Calculated properties

Rhenium incorporated on the niobium sublattice (6-fold site) in hexagonal perovskite Nb4Ba5O15 (site fraction 1/4) was studied in DD-r²SCANH (remark: doubtful: a hybrid seldom loses a moment, so this one has probably kept a false state from its start), where its calculated maximum gap around the Fermi energy equals 2.959 eV, its calculated energy gap between occupied and unoccupied states equals 0.000 eV, its total spin magnetic moment of the cell equals 0.000 μ_B and its largest atomic spin magnetic moment equals 0.000 μ_B. Experimentally, undoped Nb4Ba5O15 (P-3m1) has a band gap of 3.59 eV (powder, UV-vis diffuse reflectance).

Vanadium incorporated on the chromium sublattice (site 1 of 2) in Mn3Cr3O8 (No. 12) (site fraction 1/6) was studied in PBEsol+U (remark: not the ground state), where its calculated maximum gap around the Fermi energy equals 0.359 eV and its calculated energy gap between occupied and unoccupied states equals 0.359 eV.

Iridium incorporated on the tantalum sublattice (3-fold site) in hexagonal perovskite Ta4Ba5O15 (site fraction 1/4) was studied in DFT-HSE06 (remark: doubtful), where its calculated maximum gap around the Fermi energy equals 1.198 eV. Measurements on undoped Ta4Ba5O15 (hexagonal layered perovskite, P-3m1) find an optical gap of 3.97 eV (powder, 298 K, UV-vis diffuse reflectance).

Within DSH, nitrogen incorporated on the oxygen sublattice in Be2BO3F (No. 167) (site fraction 1/18) (remark: doubtful) is found to have a calculated maximum gap around the Fermi energy of 7.442 eV.